{"formula": "Sr3MnN3", "sg": "Cmcm, No. 63", "case": "neutral missing N atom (site 2 of 2), 28 atoms/cell", "xc": "PBEsol0", "calculated widest gap near the Fermi level [eV]": 1.125, "calculated gap between filled and empty levels [eV]": 1.125, "net spin moment of the cell [μB]": 1, "largest spin moment on one atom [μB]": 3.110}
{"formula": "MgTe", "sg": "R3m", "case": "Ca substituting for Mg (site 1 of 3), 1 in 21", "xc": "r2SCAN+D4", "calculated widest gap near the Fermi level [eV]": 3.131, "calculated gap between filled and empty levels [eV]": 3.131, "experimental value": "undoped MgTe (F-43m): band gap 3.67 eV (2 K)"}
{"formula": "MgAl2O4", "sg": "I41/amd, No. 141", "case": "substitutional Ge on the Mg site, substitution level 1/4", "xc": "PBE0-1/3", "calculated widest gap near the Fermi level [eV]": 4.741, "calculated gap between filled and empty levels [eV]": 4.741}
{"formula": "M'-YTaO4", "case": "substitutional Mn on the Ta site, substitution level 1/4", "xc": "DFT-HSE06", "calculated widest gap near the Fermi level [eV]": 2.037, "calculated gap between filled and empty levels [eV]": 2.037, "net spin moment of the cell [μB]": 2, "largest spin moment on one atom [μB]": 1.926, "experimental value": "YTaO4 (P2/c): optical gap 5.1 eV (at an unstated temperature, from absorption and luminescence, on a powder)"}
{"formula": "beta-NaFeO2-type ZnGeN2", "xc": "DFT-HSE06", "calculated widest gap near the Fermi level [eV]": 3.259, "calculated gap between filled and empty levels [eV]": 3.259, "experimental value": "band gap 3.42 eV (powder)"}
{"formula": "AgCrTiS4", "sg": "P2/m, No. 10", "xc": "N12-SX", "calculated widest gap near the Fermi level [eV]": 0.789, "calculated gap between filled and empty levels [eV]": 0.789, "largest spin moment on one atom [μB]": 2.739}
{"formula": "W3MoS5Te3", "sg": "P1, No. 1", "xc": "TASK", "calculated widest gap near the Fermi level [eV]": 0.863, "calculated gap between filled and empty levels [eV]": 0.863}
{"formula": "CdSiP2", "sg": "I-42d", "case": "neutral P vacancy, 40-atom cell", "xc": "r2SCAN+rVV10", "calculated widest gap near the Fermi level [eV]": 0.655, "calculated gap between filled and empty levels [eV]": 0.000, "experimental value": "undoped CdSiP2 (chalcopyrite, I-42d): band gap 2.2 eV (298 K)"}
{"formula": "KAgZrF6", "sg": "P312", "xc": "DFT-PBEsol", "calculated widest gap near the Fermi level [eV]": 3.314, "calculated gap between filled and empty levels [eV]": 3.314}
{"formula": "NbSi15N16O8", "sg": "P1", "xc": "GW (G0W0@r2SCAN)", "calculated widest gap near the Fermi level [eV]": 2.950, "calculated gap between filled and empty levels [eV]": 2.713}
{"formula": "In5GaP4Sb2", "sg": "C222, No. 21", "xc": "DFT-HSE06", "calculated widest gap near the Fermi level [eV]": 0.690, "calculated gap between filled and empty levels [eV]": 0.690}
{"formula": "Ba3SiO5", "sg": "I4/mcm, No. 140", "case": "substitutional Bi on the Ba site (10-fold site), substitution level 1/12", "xc": "GW (G0W0@HSE06)", "calculated widest gap near the Fermi level [eV]": 2.800, "calculated gap between filled and empty levels [eV]": 2.800}